{"compound": "SnSi2Ge3", "space_group": "I-4m2", "system": "-0.75% biaxial strain in the (001) plane", "method": "DFT-PBEsol", "atomic volume [Å³ per atom]": 23.2}
{"compound": "MnAs", "space_group": "P63/mmc, No. 194", "lab value": "MnAs (Pnma): volume = 16.73 Å³/atom (diffraction)", "method": "DFT-PBEsol", "atomic volume [Å³ per atom]": 14.8}
{"compound": "InGa2Al3P6", "space_group": "Cm", "system": "+0.8% uniaxial strain along [001]", "method": "DFT-PBEsol", "atomic volume [Å³ per atom]": 21.1}
{"compound": "AgCuBr2", "space_group": "P3m1, No. 156", "method": "DFT (r2SCAN)", "atomic volume [Å³ per atom]": 25.9}
{"compound": "Li2HN", "space_group": "R3m", "method": "PBE+D3(BJ)", "atomic volume [Å³ per atom]": 8.0}
{"compound": "HgCl", "space_group": "Pm-3m", "lab value": "HgCl (I4/mmm): volume = 27.35 Å³/atom (diffraction)", "method": "r2SCAN+rVV10", "atomic volume [Å³ per atom]": 22.9}
{"compound": "NbWO4", "space_group": "Cmmm, No. 65", "system": "biaxially strained by -1.6% in the (100) plane", "method": "DFT-PBE", "atomic volume [Å³ per atom]": 11.3}
{"compound": "lonsdaleite (C)", "space_group": "P63/mmc, No. 194", "system": "biaxially strained by +0.8% in the (0001) plane", "lab value": "unstrained C (P63/mmc): volume = 5.66 Å³/atom (diffraction)", "method": "DFT-PBE", "atomic volume [Å³ per atom]": 5.8}